AgNCO (space group Cmcm, orthorhombic), chlorine-on-oxygen substitution (ClO), 8.33% Cl doping; HSE06+D3(BJ); calculated widest gap near the Fermi level 2.730 eV; calculated gap between filled and empty levels 0.167 eV; largest spin moment on one atom 0.211 μB [observed: undoped AgNCO (Cmcm): optical gap = 4.0 eV (optical)]